DFT results

In2ScAsS3 (Cm) by DSH -> calculated bandgap energy 2.16 eV
Ti2GaSb3 (P-4m2) by OFR2 -> atomic volume 19.9 Å^3/atom
W10AgAu (C2/m), using the Ta10AgAu cell parameters by DFT (PBEsol) -> mean NN distance 2.730 Å, mean bond length between the W site and its 14 nearest neighbours 3.020 Å
LaNiAs (I41md) by HSE06 hybrid DFT -> DOS near EF (about ±0.2 eV) 0.245 states/eV per atom
MoRu2Al (P4/mmm) by PET-OMAD-S (machine-learned potential) -> arithmetic mean of the Voigt and Reuss shear moduli 117.3 GPa, isotropic Young's modulus in the Voigt–Reuss–Hill (VRH) scheme 304.4 GPa, c11 344.6 GPa, c12 200.2 GPa, c13 201.9 GPa, c33 363.4 GPa
AgSb3 (P4/mmm) by WC -> DOS near EF (about ±0.2 eV) 0.470 states/eV per atom, mean Fermi velocity ⟨vF⟩ 9.436 10⁵ m/s
La4AsTe3 (Cmmm) by r2SCAN meta-GGA -> DOS near EF (about ±0.2 eV) 0.497 states/eV per atom
LiHfRhPb (F-43m) by PET-MAD-S 1.6 (machine-learned potential) -> formation enthalpy -0.46 eV per atom
AgCuGa2SeSTe2 (P1) by HSE06 hybrid DFT -> max. Γ phonon freq. (computed cell) 317.6 cm-1, AgCuGa2Se2Te2–AgCuGa2S2Te2 mixing energy (C2 endmembers as reference) -0.855 meV/atom
Y2Ir2Cu (Immm), -1.5% strain applied along the [010] axis by MACE-MPA-0 (machine-learned potential) -> energy relative to the unstrained structure 1.200 meV/atom, uniaxial normal stress (compression negative) -1.303 GPa
GaAlNP (P3m1), +3% strain applied along the [0001] axis by SCAN+rVV10 -> calculated bandgap energy 0.00 eV
Ag3PS4 (silver orthothiophosphate) (Pmn21), +0.5% biaxial strain parallel to (001) by r2SCAN meta-GGA -> lowest zone-center optical phonon frequency (negative if imaginary) 23.16 cm-1
RuCoNiAl3 (P4mm) by DFT (PBEsol) -> c33 336.1 GPa, c44 127.3 GPa, free-carrier plasma energy averaged over all directions 4.066 eV, intraband plasma energy for polarisation parallel to the basal plane 4.363 eV, direction-averaged ρλ 15.60 10⁻¹⁶ Ω m², basal-plane resistivity scaling figure of merit (ρ0λ) 13.01 10⁻¹⁶ Ω m²
AuGaTe2 (I-42d), using the AuAlTe2 cell parameters by DFT (PBEsol) (remark: without LO-TO splitting) -> highest-frequency Γ mode without LO–TO splitting 199 cm-1
Co3IrGeSi3 (R3) by PET-OMat-S (machine-learned potential) -> c44 84.58 GPa, νH 0.317, polycrystalline P-wave velocity 5.868 km/s, transverse elastic wave velocity in the polycrystal 3.037 km/s, Debye temperature from elastic wave velocities 442.1 K
MoRu5 (P-62m) by r2SCAN meta-GGA -> calculated density 12.04 g/cm3, mean NN distance 2.657 Å, lattice constant a 4.724 Å, lattice constant c 4.291 Å, mean bond length between the Mo site and its 12 nearest neighbours 2.703 Å
MgCN2 (magnesium carbodiimide) (R-3m), -1% strain applied along the [11-20] axis by r2SCAN meta-GGA -> lattice constant c 14.14 Å, calculated density 2.487 g/cm3, mean NN distance 1.465 Å, minimum first-shell distance around N 1.225 Å, longest N bond length in the first coordination shell 1.225 Å, average lateral strain 0.195 % [experiment: unstrained MgCN2 (R-3m): a = 3.273, c = 14.128 Å (powder X-ray diffraction)]
TiNbMo4 (F-43m) by r2SCAN meta-GGA -> atomic volume 16.9 Å^3/atom
In2Ga3AsP4 (Imm2) by r2SCAN meta-GGA -> lowest zone-center optical phonon frequency (negative if imaginary) 54.61 cm-1, lattice thermal conductivity (κxx + κyy + κzz)/3 at 300 K 26.13 W/(m·K), average lattice thermal conductivity of the isotopically pure crystal at 300 K 26.61 W/(m·K)
GeSe2 (germanium(IV) selenide) (I-42d), under biaxial strain of +3% in the (110) plane, other dimensions fixed by r2SCAN meta-GGA -> lowest zone-center optical phonon frequency (negative if imaginary) 52.10 cm-1, average high-frequency dielectric constant 6.224, zero-frequency electronic refractive index (directional average) 2.495 [experiment: unstrained GeSe2 (phase not stated): refractive index 2.83 (at 589 nm, middle principal value)]
Ag2Ga2SeSTe2 (C2), +1% biaxial strain in the (001) plane, other dimensions held by evGW0@r2SCAN -> calculated bandgap energy 1.38 eV
NiSe6IBr (P1) by PBE0 -> calculated bandgap energy 2.38 eV
wurtzite gallium monophosphide (P63mc), -0.75% biaxial strain parallel to (11-20) by DFT (PBEsol) -> atomic volume 19.9 Å^3/atom [experiment: unstrained GaP (F-43m): volume 20.24 Å³/atom (diffraction)]
Cs2SrF4 (I4/mmm) by DFT (PBEsol) -> c33 61.84 GPa, c44 9.69 GPa, νH 0.314, polycrystalline P-wave velocity 3.470 km/s, transverse elastic wave velocity in the polycrystal 1.806 km/s, Debye temperature from elastic wave velocities 210.3 K